DFT results

GaAl2InO6 (R3) by vdW-DF-cx => energy of formation -2.47 eV per atom
TiV3O8 (#8) by r2SCAN (remark: doubtful: it includes the strain energy of another functional's geometry) => energy of formation -2.79 eV per atom
orthorhombic-I ZrO2 (#61) by PBEsol => energy of formation -3.56 eV per atom [measured: ZrO2 (phase not stated): formation enthalpy = -1086 kJ/mol (298 K, nonstoichiometric compound)]
Ni4GeSi3 (#38) by PBEsol => energy of formation -0.45 eV per atom
In2CO (P3m1) by MACE-MPA-0 (machine-learned potential) => energy of formation -0.17 eV per atom
GaAlNAs (R3m) by PET-OMat-S (machine-learned potential) => energy of formation -0.34 eV per atom
Zr8SiCN6 (#12) by PBEsol => energy of formation -1.44 eV per atom
WMoN2 (#31) by PET-OMAD-S (machine-learned potential) => energy of formation -0.50 eV per atom
Ag2PdO2 (#71) by PBE+D2 (remark: doubtful: it includes the strain energy of another functional's geometry) => energy of formation -0.25 eV per atom
Ni3TeP3Cl3 (#146), 2D sheet, 1L by PBE+D3(BJ) => energy of formation -0.12 eV per atom
tetragonal SnO by LDA (remark: doubtful: it includes the strain energy of another functional's geometry) => energy of formation -1.38 eV per atom [measured: formation enthalpy = -285.8 kJ/mol (298 K, Barin thermochemical tables)]
Co3Ag3Cu3InPd2 (#156) by MACE-MPA-0 (machine-learned potential) => energy of formation 0.18 eV per atom
Cs4Pb4BrCl11 (#6) by MS2 (remark: doubtful: it includes the strain energy of another functional's geometry) => energy of formation -1.56 eV per atom
Pt5S3Se7 (#156) by LDA (remark: doubtful: it includes the strain energy of another functional's geometry) => energy of formation -0.42 eV per atom
WMoS2Te2 (#6) by PBE+D3(BJ) => energy of formation -0.48 eV per atom
W2NbC3 (#8) by PBE (remark: doubtful: it includes the strain energy of another functional's geometry) => energy of formation -0.21 eV per atom